First-principles data

1. InLiCs₂F₆ (P-3m1, trigonal), +2.25% shear strain between [11-20] and [0001]: PET-OMAD-S (machine-learned potential) (remark: without LO-TO splitting) top zone-centre optical mode 503 cm⁻¹
2. VTa₅ (P4/mmm, tetragonal), +3% uniaxial strain along [110]: DFT (PBEsol) (remark: without LO-TO splitting) top zone-centre optical mode 210 cm⁻¹
3. ilmenite NbLiO₃, +1% biaxial strain in the (11-20) plane: DFT (PBEsol) (remark: without LO-TO splitting) top zone-centre optical mode 772 cm⁻¹ [measured: unstrained NbLiO3 (R-3): highest zone-centre phonon 738 cm⁻¹ (powder, Raman scattering)]
4. ordered TiMoS₂.₅Se₁.₅ (P3m1, trigonal), +3.38% shear strain between [11-20] and [1-100]: r2SCAN+D3(BJ) (remark: without LO-TO splitting) top zone-centre optical mode 445 cm⁻¹
5. PdAlTe4 (C2/m): DFT (r2SCAN) (remark: without LO-TO splitting) top zone-centre optical mode 275 cm⁻¹
6. SnCu₂Br₆ (R-3, rhombohedral), at 8 GPa: r2SCAN+D3(BJ) (remark: without LO-TO splitting) top zone-centre optical mode 232 cm⁻¹
7. Nb2Cr (I4/mcm): MACE-MPA-0 (machine-learned potential) (remark: without LO-TO splitting) top zone-centre optical mode 216 cm⁻¹
8. HfRb₂IBr₅ (I4mm, tetragonal): DFT (PBEsol) (remark: without LO-TO splitting) top zone-centre optical mode 198 cm⁻¹
9. SiO₂ (C2, monoclinic), -2.4% biaxial strain in the (010) plane, other dimensions held: SevenNet-0+D3(BJ) (machine-learned potential) (remark: without LO-TO splitting) top zone-centre optical mode 1175 cm⁻¹ [measured: unstrained SiO2 (rutile (stishovite), P42/mnm): highest zone-centre phonon 967 cm⁻¹ (Raman scattering)]
10. Ga₂Ba₃O₆ (I4/mmm, tetragonal): DFT (PBEsol) (remark: without LO-TO splitting) top zone-centre optical mode 583 cm⁻¹
11. BaAgGa3 (I4mm): MACE-MPA-0 (machine-learned potential) (remark: without LO-TO splitting) top zone-centre optical mode 144 cm⁻¹
12. ordered Cd₀.₈Zn₀.₂S₀.₈Te₀.₂ (I-4m2, tetragonal): Stillinger-Weber (force field) (remark: without LO-TO splitting) top zone-centre optical mode 428 cm⁻¹
13. GaNiCoTi (I-4m2, tetragonal), at 4 GPa: DFT (r2SCAN) (remark: without LO-TO splitting) top zone-centre optical mode 316 cm⁻¹
14. Nb3Mn (Cmmm): DFT (r2SCAN) (remark: without LO-TO splitting) top zone-centre optical mode 241 cm⁻¹
15. Al₅CuTa₂ (P4/mmm, tetragonal): EAM (force field) (remark: without LO-TO splitting) top zone-centre optical mode 311 cm⁻¹
16. W₂TiTa (Fm-3m, cubic): PET-OMAD-S (machine-learned potential) (remark: without LO-TO splitting) top zone-centre optical mode 258 cm⁻¹